First-principles data

V₃HfP₂ in I4mm, No. 107 was studied in r2SCAN meta-GGA, where its volume per atom equals 14.0 Å^3/atom. Within PET-OMAD-S+D3(BJ) (machine-learned potential), Ca₂NaAsO in P4/mmm, No. 123 is found to have a volume per atom of 18.2 Å^3/atom. BiCuAg in I4mm, No. 107 was studied in HSEsol, where its volume per atom equals 19.3 Å^3/atom. MgAgSbO₄ in I4̄, No. 82 was studied in HSE06 hybrid DFT, where its volume per atom equals 17.3 Å^3/atom. Within r²SCAN+D3(BJ), VLa₂CdO₆ in R3̄, No. 148 is found to have a volume per atom of 13.0 Å^3/atom. Sb₃AlAs₄ in P3m1, No. 156 was studied in DFT (PBEsol), where its volume per atom equals 30.4 Å^3/atom. Sn₂CdBeSbAs₃ in Cm, No. 8 was studied in HISS, where its volume per atom equals 26.0 Å^3/atom. Within DFT (PBEsol), Ca₂BaSeO₆ in R3̄, No. 148 (+2% biaxial strain in the (0001) plane) is found to have a volume per atom of 14.5 Å^3/atom. MgZn2SSe2 in Imm2 was studied in PET-MAD-S 1.6 (machine-learned potential), where its volume per atom equals 22.7 Å^3/atom. As measured, unstrained WP (Pnma) has a volume of 14.39 Å³/atom (diffraction). Within r2SCAN meta-GGA, orthorhombic WP (-1% uniaxial strain along [100]) is found to have a volume per atom of 14.5 Å^3/atom. Measurements on unstrained ErH2 (Fm-3m) find a volume of 11.20 Å³/atom (diffraction). beta-ErH2 in Fm-3m (-1% biaxial strain in the (110) plane) was studied in r2SCAN meta-GGA, where its volume per atom equals 11.2 Å^3/atom. SnCeO₄ in P4/nmm, No. 129 (2 + 2 superlattice) was studied in r2SCAN meta-GGA, where its volume per atom equals 12.2 Å^3/atom. Within SOGGA, In₃CuBa in Pm3̄m, No. 221 is found to have a volume per atom of 26.6 Å^3/atom. InCuSiSe₄ in I4̄, No. 82 was studied in DFT-LDA, where its volume per atom equals 23.5 Å^3/atom. KBr₃ in P1̄, No. 2 was studied in r2SCAN meta-GGA, where its volume per atom equals 38.3 Å^3/atom. Al₃PBiSb in P3m1, No. 156 was studied in PET-OMAD-S (machine-learned potential), where its volume per atom equals 26.8 Å^3/atom.